r2SCAN+rVV10 run on Ta2WZrSe8 in P3m1 finished: volume per atom = 22.7 A^3/atom
r2SCAN run on rutile-type ZrO2, under biaxial strain of +1% in the (001) plane finished: volume per atom = 13.1 A^3/atom; vs lab value: unstrained ZrO2 (P21/c): volume = 11.70 Å³/atom (diffraction)
SevenNet-l3i5 (machine-learned potential) run on Co3Si in Pm-3m, +1.5% biaxial strain in the (111) plane finished: volume per atom = 10.8 A^3/atom
r2SCAN+D3(BJ) run on BiAsTe in C2/m, #12, under 1 GPa pressure finished: volume per atom = 30.6 A^3/atom
PET-OMAD-S (machine-learned potential) run on rhombohedral LaAlO3 in R-3c, -1.6% uniaxial strain along [0001] finished: volume per atom = 10.8 A^3/atom; vs lab value: unstrained LaAlO3 (R-3c): volume = 11.05 Å³/atom (diffraction)
rMS-RPBEl run on WPd2Ag in P4/mmm, #123, under biaxial strain of +1.5% in the (001) plane finished: volume per atom = 15.7 A^3/atom
MACE-MPA-0 (machine-learned potential) run on PbHg4Se4Te in I-4m2, #119 finished: volume per atom = 34.2 A^3/atom
PBEsol run on Zn2SSe in R3m finished: volume per atom = 20.7 A^3/atom
r2SCAN run on Y3SnC in Pm-3m finished: volume per atom = 23.3 A^3/atom
GFN1-xTB (tight binding) run on ordered In0.6Ga0.2Al0.2P in R3m, #160 finished: volume per atom = 24.5 A^3/atom
BEEF-vdW run on Ta3Rh5 in Cmmm, #65 finished: volume per atom = 15.6 A^3/atom
LDA run on ordered Cs0.5Rb0.5VN2 in F-43m, #216, -2% strain applied along the [110] axis finished: volume per atom = 17.2 A^3/atom
LDA run on V3Zn6Al2Ga in C2/m, #12 finished: volume per atom = 13.1 A^3/atom
r2SCAN run on Pd9InSb2 in P-3m1, #164 finished: volume per atom = 16.1 A^3/atom
MACE-MPA-0 (machine-learned potential) run on ScAsTe in P4/nmm finished: volume per atom = 22.0 A^3/atom
r2SCANh run on GaB2P3 in P3m1, #156, under biaxial strain of +1.6% in the (0001) plane finished: volume per atom = 14.6 A^3/atom
PET-OMat-S (machine-learned potential) run on Ru2CuAl3 in Amm2, #38 (remark: doubtful: it relaxed to a cell whose proportions differ from the given one's by over 8%) finished: volume per atom = 13.8 A^3/atom
r2SCAN run on LiSb3O4Cl2 in Amm2, #38 finished: volume per atom = 16.5 A^3/atom
r2SCAN run on PdSn4 in Ccce, #68 finished: volume per atom = 24.2 A^3/atom; vs lab value: volume = 23.55 Å³/atom (diffraction)
HSE06 run on ZrRuNiMg in F-43m, #216 finished: volume per atom = 15.4 A^3/atom
PBEsol run on ScInF4 in C2/c, #15 finished: volume per atom = 16.1 A^3/atom
rev-vdW-DF2 run on TiNbC in R-3m finished: volume per atom = 13.7 A^3/atom
PBEsol run on BaMg3S4 in P63/mmc finished: volume per atom = 20.3 A^3/atom
PBEsol run on Y4SnN2S in P-6m2 finished: volume per atom = 18.8 A^3/atom
r2SCAN run on ordered Mg0.5Cd0.5Se0.5S0.5 in Pc, #7 finished: volume per atom = 24.9 A^3/atom
r2SCAN run on ZnAlSbTe in R3m, #160, -2% strain applied along the [1-100] axis finished: volume per atom = 28.8 A^3/atom
PBEsol run on Sc3PdNi2 in P4/mmm, #123 finished: volume per atom = 16.0 A^3/atom
LDA run on zinc-blende CdTe in F-43m finished: volume per atom = 32.6 A^3/atom; vs lab value: volume = 34.01 Å³/atom (diffraction)
r2SCAN run on KSnSeS2 in P1, #1 finished: volume per atom = 29.5 A^3/atom
r2SCAN+rVV10 run on MgZn2O3 in Immm finished: volume per atom = 9.5 A^3/atom
PBEsol run on Li2Mg2TlGaO6 in C2, #5, under biaxial strain of +0.75% in the (001) plane finished: volume per atom = 10.0 A^3/atom
rVV10 run on Sn3SeS5 in P3m1, #156, under biaxial strain of -0.75% in the (0001) plane finished: volume per atom = 24.0 A^3/atom